Simulation summary

Task: estimate the DFT (PBEsol) result for As<sub>3</sub>Ga<sub>2</sub>In (P3m1).
Answer: ΔH<sub>f</sub> -0.25 eV/atom

Task: estimate the PET-OMat-S (machine-learned potential) result for C<sub>2</sub>GeSn<sub>3</sub> (P6<sub>3</sub>mc) (biaxial ε<sub>∥</sub> = -0.75%, (0001) plane).
Answer: mean atomic volume 20.2 Å^3/atom

Q: What does GW (G0W0 from PBE) give for CdTe<sub>2</sub>Zn (P3m1)?
A: The calculated electronic band gap is 1.57 eV.

Q: What does DFT (PBE) give for N<sub>2</sub>NbV (Pmma) (+1.5% (010) biaxial strain, out-of-plane dimension fixed)?
A: The avg. NN distance r<sub>NN</sub> is 2.161 angstrom, the shortest N–neighbor distance in the first coordination shell is 2.156 angstrom and the longest center-to-vertex distance in the N coordination polyhedron is 2.189 angstrom.

Q: What does MACE-MPA-0 (machine-learned potential) give for AlGa<sub>2</sub>InSb<sub>4</sub> (Cm)?
A: The ΔH<sub>f</sub> is -0.15 eV/atom.

Task: estimate the DFT (PBE) result for Ba<sub>2</sub>Br<sub>6</sub>Mg (P-3m1).
Answer: calculated electronic band gap 2.65 eV

Task: estimate the DFT (r2SCAN) result for As<sub>2</sub>Ga<sub>3</sub>P (Cc) (+2.25% (010) biaxial strain, out-of-plane dimension fixed).
Answer: average electron effective mass 0.06 m_0

Task: estimate the DFT (LDA) result for S<sub>3</sub>Se<sub>5</sub>W<sub>4</sub> (P3m1) (biaxial ε<sub>∥</sub> = -2%, (0001) plane).
Answer: harmonic average of the effective mass of holes over crystal directions 1.089 m_0

Q: What does DFT (PBEsol) give for YSc2Al2N5 (Immm)?
A: The mean atomic volume is 10.9 Å^3/atom.

Task: estimate the DFT (PBEsol) result for Sc2InAlN4 (C2/m) (+2.4% uniaxial strain along [100], other dimensions held).
Answer: strain-induced change in total energy 7.600 meV/atom and longitudinal stress in uniaxial tension (+) or compression (−) 9.136 GPa

Q: What does DFT (PBEsol) give for HfO<sub>2</sub>Sn (P321)?
A: The ΔH<sub>f</sub> is -1.68 eV/atom.

Task: estimate the non-SCC DFTB (tight binding) result for beta-tridymite O<sub>2</sub>Si (P6<sub>3</sub>/mmc).
Answer: mean atomic volume 16.2 Å^3/atom
In experiments on O2Si (P63/mmc), the volume is 15.23 Å³/atom (diffraction).

Task: estimate the PET-OMAD-S (machine-learned potential) result for CHfN<sub>2</sub>Ti<sub>2</sub> (Imm2) (ε = +1% along [100], all other strain components zero).
Answer: strain-induced change in total energy 1.538 meV/atom and longitudinal stress in uniaxial tension (+) or compression (−) 4.785 GPa

Q: What does DFT (PBEsol) give for cubic perovskite O<sub>3</sub>PbTi?
A: The calculated minimum direct energy gap is 1.586 eV.

Q: What does EAM (force field) give for AlCu (Pm-3m)?
A: The mean atomic volume is 11.5 Å^3/atom.
As measured, AlCu (C2/m) has a volume of 14.03 Å³/atom (diffraction).

Task: estimate the rev-vdW-DF2 result for B<sub>2</sub>NP (P-6m2).
Answer: mean atomic volume 12.3 Å^3/atom